First-principles data

Hg2SSe (P3m1) / Stillinger-Weber (force field) / V/N 26.6 Å³/atom
A15 Nb3Sn (Pm-3n) / r2SCAN meta-GGA / V/N 18.7 Å³/atom [observed: volume 18.33 Å³/atom (diffraction)]
TaMoCAs (#156) / AM05 / V/N 13.3 Å³/atom
rock-salt barium oxide, under 3 GPa / GW (G0W0 from PBEsol) / theoretical bandgap 3.07 eV [observed: BaO (Fm-3m) at ambient pressure: band gap 3.8 eV]
rutile magnesium fluoride / GGA-PBEsol / V/N 11.0 Å³/atom [observed: volume 10.73 Å³/atom (diffraction)]
rock-salt SrS (Fm-3m) / GGA-PBE / CBM effective mass 0.41 m₀
TaW7 (Im-3m) / GGA-PBEsol / maximum zone-centre vibrational frequency of the computational cell 228.0 1/cm / ν_VRH 0.289 / polycrystalline longitudinal elastic wave velocity vl 5.201 km/s / polycrystalline transverse sound velocity 2.833 km/s / ΘD (elastic) 374.4 K
ScGaAl2N4 (#111), biaxial ε∥ = +3.6%, (001) plane / MACE-MPA-0 (machine-learned potential) / E(ε) − E(0) 19.76 meV per atom / direction-averaged in-plane stress σip (positive for tension) 7.014 GPa
Ga2Se3 (gallium(III) selenide) (#167) / GGA-PBEsol (remark: without LO-TO splitting) / highest-frequency Γ mode without LO–TO splitting 222 1/cm
Ba2SeS (#123) / DFT-LDA / V/N 32.6 Å³/atom
TiSiC2 (#115) / GGA-PBEsol / cell parameter a 3.178 Å / length of lattice vector c 4.607 Å / ρ 3.568 g/cm3 / average nearest-neighbour interatomic distance 1.937 Å
VPd2 (#71) / GGA-PBEsol / V/N 13.9 Å³/atom [observed: volume 14.18 Å³/atom (diffraction)]
γ-TiCu (P4/nmm), -3.6% biaxial strain in the (110) plane / EAM (force field) / E(ε) − E(0) 29.91 meV per atom / direction-averaged in-plane stress σip (positive for tension) -9.761 GPa
AlBNP (#160) / PET-OMAD-S (machine-learned potential) (remark: without LO-TO splitting) / highest-frequency Γ mode without LO–TO splitting 830 1/cm
AuIn2 (Fm-3m), +1.6% biaxial strain in the (001) plane / GGA-PBEsol / ρ 9.983 g/cm3 / average nearest-neighbour interatomic distance 2.847 Å / shortest Au–X distance (X in the first shell) 2.847 Å / longest Au–X distance (X = first-shell neighbor) 2.847 Å / relative change in the (001) interplanar spacing -1.891 % [observed: unstrained AuIn2 (Fm-3m): density 10.3 g/cm³]
TiSi2C3 (#119), biaxial ε∥ = +1%, (001) plane / GGA-PBEsol / lowest optical-branch frequency at the BZ center (negative for an imaginary mode) 214.0 1/cm / average lattice thermal conductivity at 300 K 103.4 W/mK / κph(300 K) perpendicular to the c axis 128.3 W/mK / isotopically pure lattice thermal conductivity κ_pure at 300 K, averaged over x, y and z 114.5 W/mK
B2 ruthenium aluminide, under uniaxial strain of -1.6% in the [110] direction / PW91 / density of states N(E) averaged over approximately EF ± 0.2 eV 0.765 states/eV per atom / avg. Fermi velocity vF 5.698 10⁵ m/s
AgCuSn2 (#25) / r2SCAN meta-GGA (remark: doubtful) / avg. Fermi velocity vF 9.638 10⁵ m/s
InAlP2 (#115), under uniaxial strain of -3.6% in the [100] direction, other dimensions fixed / GW (G0W0 from LDA) / theoretical bandgap 2.01 eV [observed: Al0.5In0.5P (alloy, F-43m): smallest direct gap 2.69 eV (film, 5 K)]
hcp Ag (P63/mmc), +3% uniaxial strain along [1-100] / revPBE / V/N 18.4 Å³/atom [observed: unstrained Ag (P63/mmc): volume 17.81 Å³/atom (diffraction)]
zinc-blende ZnSe (F-43m) / GGA-PBEsol / cell parameter a 5.641 Å / ρ 5.341 g/cm3 / average nearest-neighbour interatomic distance 2.443 Å / mean Se–neighbor distance (4 nearest neighbors) 2.443 Å [observed: a = 5.669 Å (cubic), density 5.263 g/cm³]
CuPt-ordered GaAlAs2 / PBEsol on HSE06 bands + spin-orbit coupling / isotropic average of the electron mobility at T = 300 K 3820 cm² V⁻¹ s⁻¹ / basal-plane electron mobility at 300 K 4249 cm² V⁻¹ s⁻¹ / c-axis electron mobility μn (300 K) 2962 cm² V⁻¹ s⁻¹ / μh (300 K, directional average) 240.4 cm² V⁻¹ s⁻¹ / basal-plane hole mobility at 300 K 247.2 cm² V⁻¹ s⁻¹ / c-axis hole mobility at 300 K 226.9 cm² V⁻¹ s⁻¹
CsTiBr3 (#194) / GGA-PBEsol (remark: doubtful) / total magnetic moment per atom 0.28 μ_B/atom
CuAl2 (copper dialuminide) (#123) / WC / density of states N(E) averaged over approximately EF ± 0.2 eV 0.296 states/eV per atom
BN (boron nitride) (#216) / SCAN / theoretical bandgap 4.97 eV [observed: band gap 6.4 eV (zincblende, 300 K, indirect)]
InAlO3 (#160) / GGA-PBEsol / static dielectric constant ε0 10.2
Ti2AlN (P63/mmc), +1% biaxial strain in the (0001) plane, other dimensions held / GGA-PBEsol (remark: doubtful) / phonon-limited basal-plane resistivity at 300 K 17.51 μΩ·cm / phonon-limited electrical resistivity ρc at 300 K 22.94 μΩ·cm / electron-phonon interaction constant lambda 0.269 / electron mean free path at 300 K 8.296 nm [observed: unstrained Ti2AlN (MAX phase, P63/mmc): resistivity 35.002 μΩ cm (polycrystal, conductivity of a pellet); unstrained Ti2AlN (P63/mmc): resistivity 25 μΩ cm (ceramic)]
Cd2TiSnO6 (R3) / GGA-PBE (remark: doubtful) / mh* (harmonic average over directions) 1.290 m₀
PtAgCu2 (#119) / GGA-PBE / V/N 14.4 Å³/atom
zinc-blende gallium phosphide (#216), biaxial ε∥ = +0.5%, (001) plane / r2SCAN meta-GGA / mh* (harmonic average over directions) 0.225 m₀ / E(ε) − E(0) 0.480 meV per atom / direction-averaged in-plane stress σip (positive for tension) 0.759 GPa [observed: unstrained GaP (cubic, F-43m): hole mass 0.6 m_e]
YNiSb (#216) / GW (G0W0 from PBE) / theoretical bandgap 0.89 eV
Ta (Im-3m) / GGA-PBE / V/N 18.3 Å³/atom [observed: volume 18.01 Å³/atom (diffraction)]